How well do first-principles methods describe Ba2V3O9 (P21)?

Volume. Measurements give 14.70 Å³/atom (diffraction). Calculations give 15.93 Å³/atom with PET-OMat-S (machine-learned potential), 14.91 Å³/atom with r2SCAN meta-GGA, 15.99 Å³/atom with SevenNet-0 (machine-learned potential), 15.09 Å³/atom with HSE06 hybrid DFT, 14.51 Å³/atom with r²SCAN+rVV10, 14.67 Å³/atom with r²SCAN+D3(BJ)-ATM, 14.53 Å³/atom with r²SCAN+U+rVV10, 14.64 Å³/atom with DFT (PBEsol), 15.73 Å³/atom with PBE+U, 14.94 Å³/atom with r²SCAN+U, 14.49 Å³/atom with HSEsol and 14.99 Å³/atom with HSE12.